[DFT-PBE] gamma-silicon nitride (remark: doubtful: it includes the strain energy of another functional's geometry): energy relative to the P63/m phase = 79.95 meV per atom
[SevenNet-0 (machine-learned potential)] Fe4CoNi3 (I4/mmm, No. 139), +3% uniaxial strain along [001], other dimensions held: strain-induced change in total energy = 6.282 meV per atom, uniaxial stress σ (positive in tension) = 5.963 GPa
[DFT-r2SCAN] CSi5 (Imm2, No. 44): average DOS within approximately ±0.2 eV of the Fermi level = 0.054 states/eV per atom
[GFN1-xTB (tight binding)] CuPt-ordered Ga2PAs, on the lattice of Al2PAs: min. optical phonon freq. at Γ (imag. as negative) = 50.10 cm⁻¹
[DFT-PBE] LaSO (Cmce, No. 64), +1.5% uniaxial strain along [100] (remark: doubtful): hole eff. mass (directional harmonic avg.) = 0.850 m_e
[PET-MAD-S 1.6 (machine-learned potential)] Hf2ZrRuN4 (Pmmm, No. 47), -0.8% biaxial strain in the (001) plane: strain-induced change in total energy = 1.953 meV per atom, mean in-plane stress σ∥ (positive = tensile) = -3.487 GPa
[mBJ] nitratine (sodium nitrate) (R-3c, No. 167): theoretical bandgap = 5.3 eV
[DFT-r2SCAN] CaAgGe (P-62m, No. 189), +0.5% biaxial strain in the (0001) plane: (0001) out-of-plane strain = -0.405 %
[MACE-MPA-0 (machine-learned potential)] Ba2FeNbO6 (barium iron niobate) (Fm-3m, No. 225): bulk modulus B0 = 145 GPa
[SCAN] LiPdAl2 (Fm-3m, No. 225): heat of formation = -0.8 eV atom⁻¹
[HSE06@PBE] Cd4SiS6 (Cc, No. 9): theoretical Eg (direct) = 2.539 eV; vs experiment: band gap 2.75 eV (monoclinic)
[DFT (LDA)] Hg2CuTi-type Mn2CoGe, +0.5% uniaxial strain along [001]: total magnetic moment per atom = 0.7 μ_B/atom; vs experiment: unstrained Mn2CoGe (F-43m): saturation moment per atom 0.7475 μB (polycrystal, 5 K, SQUID)